SnIrCa (P4/nmm), P = 6 GPa by DFT-r2SCAN -> volumetric change -6.747 %
ordered Ga0.25Sc0.25In0.5N (Cm), ε_biax = -1% in the (100) plane by DFT-HSE06 -> calculated smallest valence-to-conduction band gap at the same k-point 2.830 eV, strain energy E_s 3.389 meV/atom, half-trace of the in-plane stress tensor (compression negative) -4.832 GPa
Cu2YAs2 (P-3m1) by DFT-r2SCAN -> ΔE_f -0.7 eV atom⁻¹
ordered Ba0.5Sr0.5CuZn (P-3m1) by DFT-HSE06 -> average volume per atom 26 Å³/atom
AlGa2BP4 (R3m), biaxially strained by -2.25% in the (11-20) plane, cell otherwise fixed by DFT-r2SCAN -> frequency of the lowest Γ-point optical mode (negative values denote imaginary frequencies) 70.75 cm^-1
Ti2SSeTe2 (P3m1) by PBEsol+DMFT -> largest local d moment surviving at long times in the paramagnet 0.120 Bohr magnetons, maximum instantaneous local moment of a d shell 1.514 Bohr magnetons, effective mass enhancement 1.169
tin telluride (Cmcm) by r2SCAN+rVV10 -> average volume per atom 38 Å³/atom [measured: SnTe (Fm-3m): volume 31.55 Å³/atom (diffraction)]
MnNb4 (I4/m) by RPA@r2SCAN -> ΔE_f 0.0 eV atom⁻¹
AlB2-type zirconium diboride, ε_biax = +0.5% in the (10-10) plane by DFT-PBEsol -> electronic DOS in a window of about ±0.2 eV centered on the Fermi energy 0.102 states/eV per atom, strain energy E_s 0.971 meV/atom, half-trace of the in-plane stress tensor (compression negative) 3.050 GPa
CsCl2 (C2/m), lattice fixed to that of CsBr2 by DFT-HSE06 -> calculated VBM–CBM gap 4.2 eV
delafossite copper indium oxide, sheared by +2.4% between the [0001] and [1-100] axes by DFT-r2SCAN -> calculated smallest valence-to-conduction band gap at the same k-point 1.180 eV
EuLaPo2 (P4/mmm) by DFT-r2SCAN (remark: without LO-TO splitting) -> maximum zone-center phonon frequency (no LO-TO splitting) 123 cm^-1